{"formula": "CsK3Te2", "sg": "P-4m2, No. 115", "xc": "B1WC", "calculated band gap [eV]": 2.8}
{"formula": "LaCuGa3", "sg": "Fmm2", "xc": "HISS", "calculated band gap [eV]": 0.0, "experiment": "LaCuGa3 (I4mm): band gap = 0 eV (a metal, no gap)"}
{"formula": "Pb5Se4Te", "sg": "R-3m, No. 166", "xc": "r²SCAN+rVV10", "calculated band gap [eV]": 0.7}
{"formula": "cubic magnesium germanide", "xc": "hybrid DFT (HSE06)", "calculated band gap [eV]": 0.5, "experiment": "band gap = 0.57 eV (0 K, indirect)"}
{"formula": "CsSrH2F", "sg": "P4/mmm, No. 123", "case": "at a pressure of 0.5 GPa", "xc": "DD-r²SCANH+SOC", "calculated band gap [eV]": 5.4}
{"formula": "Rh3PtGa2", "sg": "P2/m, No. 10", "case": "+1% equibiaxial strain in (001)", "xc": "TPSS", "calculated band gap [eV]": 0.0}
{"formula": "Sr4SbAs3H4", "sg": "Cm, No. 8", "xc": "hybrid DFT (HSE06)", "calculated band gap [eV]": 1.1}
{"formula": "HfZr2C2", "sg": "C2/m", "xc": "HSE12s", "calculated band gap [eV]": 0.0}
{"formula": "BeCdO2", "sg": "I-42d", "case": "at 3 GPa", "xc": "GW (G0W0 from r²SCAN)", "calculated band gap [eV]": 3.2}
{"formula": "TaCuAl", "sg": "Imma, No. 74", "xc": "DFT (LDA)", "calculated band gap [eV]": 0.0}
{"formula": "YRuCu", "sg": "Imma", "case": "-2% biaxial strain in the (001) plane", "xc": "DFT (r2SCAN)", "calculated band gap [eV]": 0.0}
{"formula": "Cs2KCuF6", "sg": "Fm-3m, No. 225", "case": "-2.4% equibiaxial strain in (111)", "xc": "HSE12", "calculated band gap [eV]": 5.1}
{"formula": "CdHgSnSiBi4", "sg": "I-4, No. 82", "xc": "rSCAN", "calculated band gap [eV]": 0.0}
{"formula": "Hf3Zn2In", "sg": "P4/mmm, No. 123", "case": "under uniaxial strain of +0.5% in the [001] direction", "xc": "optB88-vdW", "calculated band gap [eV]": 0.0}
{"formula": "Ta2W2Co", "sg": "I4/mmm, No. 139", "xc": "LDA (VWN)", "remark": "not the ground state", "calculated band gap [eV]": 0.0}
{"formula": "dimolybdenum nitride", "sg": "R-3m, No. 166", "case": "at a pressure of 8 GPa", "xc": "hybrid DFT (HSE06)", "calculated band gap [eV]": 0.0, "experiment": "Mo2N (phase not stated) at ambient pressure: band gap = 0 eV (a metal, no gap)"}
{"formula": "CaMg2Se3", "sg": "Immm, No. 71", "xc": "hybrid DFT (HSE06)", "calculated band gap [eV]": 3.1}
{"formula": "BaGa2B2O7", "sg": "R32, No. 155", "case": "at the lattice parameters of SrGa2B2O7", "xc": "DD-RSH-CAM", "calculated band gap [eV]": 8.6}
{"formula": "Gd2BiO2", "sg": "I4/mmm", "case": "+1% uniaxial strain along [001]", "xc": "hybrid DFT (HSE06)", "calculated band gap [eV]": 0.0}
{"formula": "CaMnBrCl5", "sg": "P1, No. 1", "xc": "hybrid DFT (HSE06)", "calculated band gap [eV]": 1.7}
{"formula": "HfS3", "sg": "P21/m", "case": "-1.5% uniaxial strain along [010]", "xc": "HSE06+D3(BJ)", "calculated band gap [eV]": 1.8, "experiment": "unstrained HfS3 (ZrSe3 type, P21/m): optical gap = 1.95 eV (diffuse reflectance spectroscopy)"}
{"formula": "AlB2N3", "sg": "Cmc21, No. 36", "case": "(001) in-plane biaxial strain of +3%, no out-of-plane cell relaxation", "xc": "B3LYP", "calculated band gap [eV]": 6.2}
{"formula": "CsRb7Te4", "sg": "Pm, No. 6", "xc": "hybrid DFT (HSE06)", "calculated band gap [eV]": 2.5}
{"formula": "CsNa2SbSe3S", "sg": "Cm, No. 8", "xc": "SOGGA11", "calculated band gap [eV]": 2.3}